Computed values

Calculations on α-Ga4GeO8 with GGA-PBEsol yield a lattice constant a of 12.24 Å, a lattice constant b of 3.016 Å, a lattice constant c of 9.414 Å, a density of 5.595 g/cm³, a mean distance to the nearest neighbour of 1.856 Å and a β of the conventional cell of 125.0 °. In experiments on it, a = 12.169, b = 3.005, c = 9.414 Å (diffraction, on the paper's own axes).
Calculations on BaMnS3 (P63/mmc) (spins ferromagnetic) with GGA-PBE yield a lattice constant a of 6.733 Å, a lattice constant c of 5.717 Å, a density of 4.267 g/cm³ and a mean distance to the nearest neighbour of 2.551 Å.
Calculations on ordered Ta2Mo0.5W0.5Co (P4/mmm) with GGA-PBE yield a lattice constant a of 4.471 Å, a lattice constant c of 6.326 Å, a density of 14.72 g/cm³, a mean distance to the nearest neighbour of 2.737 Å, a shortest distance from Mo to its first shell of neighbours of 2.736 Å and a longest distance from Mo to its first shell of neighbours of 2.736 Å.
Calculations on Ta2ReRu (Fm-3m) with GGA-PBE yield a lattice constant a of 6.375 Å, a density of 16.64 g/cm³ and a mean distance to the nearest neighbour of 2.761 Å.
Calculations on Cr4AlN3 (P63/mmc) with GGA-PBEsol yield a lattice constant a of 2.837 Å, a lattice constant c of 22.17 Å, a density of 5.955 g/cm³ and a mean distance to the nearest neighbour of 2.061 Å.
Calculations on Tl3SbCl6 (Fm-3m) (at 3 GPa) with GGA-PBE yield a lattice constant a of 10.86 Å, a density of 4.910 g/cm³, a mean distance to the nearest neighbour of 2.871 Å, a shortest distance from Tl to its first shell of neighbours of 2.833 Å, a longest distance from Tl to its first shell of neighbours of 3.842 Å and a change in volume of -11.58 %.
Calculations on AgCuS2 (P21/c) (-0.75% biaxial strain in the (001) plane) with GGA-PBE yield a lattice constant a of 5.556 Å, a lattice constant b of 4.698 Å, a lattice constant c of 6.131 Å, a density of 4.992 g/cm³, a mean distance to the nearest neighbour of 2.317 Å and a shortest distance from S to its first shell of neighbours of 2.273 Å.
Calculations on Mn11In4Sn (P2/m) with GGA-PBE yield a lattice constant a of 5.632 Å, a lattice constant b of 3.968 Å, a lattice constant c of 11.37 Å and a β of the conventional cell of 94.20 °.
Calculations on ordered LiTa0.5Nb0.5O3 (R3) (-3% uniaxial strain along [11-20]) with GGA-PBEsol yield a lattice constant a of 5.124 Å, a lattice constant c of 13.90 Å, a density of 6.162 g/cm³, a mean distance to the nearest neighbour of 1.914 Å, a shortest distance from O to its first shell of neighbours of 1.880 Å and a longest distance from O to its first shell of neighbours of 2.281 Å.
Calculations on BaFCl (P4/nmm) (+1.5% biaxial strain in the (001) plane) with GGA-PBEsol yield a lattice constant a of 4.406 Å, a lattice constant c of 7.037 Å, a density of 4.663 g/cm³, a mean distance to the nearest neighbour of 2.800 Å, a shortest distance from Ba to its first shell of neighbours of 2.629 Å and a longest distance from Ba to its first shell of neighbours of 2.629 Å. In experiments on unstrained BaFCl (P4/nmm), a = 4.416, c = 7.248 Å (diffraction). In experiments on unstrained BaFCl (tetragonal, P4/nmm), the density is 4.51 g/cm³ (291 K).
Calculations on HfTaSi2 (R-3m) (+1% uniaxial strain along [11-20]) with GGA-PBEsol yield a lattice constant a of 3.663 Å, a lattice constant c of 18.02 Å, a density of 9.822 g/cm³, a mean distance to the nearest neighbour of 2.579 Å, a shortest distance from Hf to its first shell of neighbours of 2.636 Å and a longest distance from Hf to its first shell of neighbours of 2.638 Å.
With GGA-PBE, we obtain for an ultrathin sheet of Ge2NCl a lattice constant a of 3.349 Å, a lattice constant b of 5.185 Å, a mean distance to the nearest neighbour of 2.136 Å, a height between the outermost atoms of 6.480 Å, a shortest distance from Cl to its first shell of neighbours of 2.495 Å and a longest distance from Cl to its first shell of neighbours of 2.495 Å.
With r²SCAN, we obtain for Sr2NbSnO6 (I4/m) a lattice constant a of 5.739 Å, a lattice constant c of 8.346 Å, a density of 5.833 g/cm³ and a mean distance to the nearest neighbour of 2.139 Å.
Calculations on InGa2AlO6 (R3) with r²SCAN yield a lattice constant a of 5.070 Å, a lattice constant c of 13.64 Å, a density of 6.186 g/cm³, a mean distance to the nearest neighbour of 1.935 Å, a shortest distance from Al to its first shell of neighbours of 1.911 Å and a longest distance from Al to its first shell of neighbours of 1.945 Å.
With GGA-PBE, we obtain for Ta3N5 (Cmcm) (-1.2% biaxial strain in the (001) plane) a lattice constant a of 3.859 Å, a lattice constant b of 10.19 Å, a lattice constant c of 10.44 Å, a density of 9.912 g/cm³, a mean distance to the nearest neighbour of 1.993 Å and a shortest distance from N to its first shell of neighbours of 1.949 Å. As measured, Ta3N5 (Cmcm) has a = 3.893, b = 10.264, c = 10.264 Å (diffraction, on the paper's own axes). As measured, unstrained Ta3N5 (Cmcm) has a density of 9.85 g/cm³.
Calculations on Li6NBr3 (I4/m) with GGA-PBE yield a lattice constant a of 6.354 Å, a lattice constant c of 8.919 Å, a density of 2.724 g/cm³, a mean distance to the nearest neighbour of 2.148 Å, a shortest distance from Li to its first shell of neighbours of 1.904 Å and a longest distance from Li to its first shell of neighbours of 1.928 Å.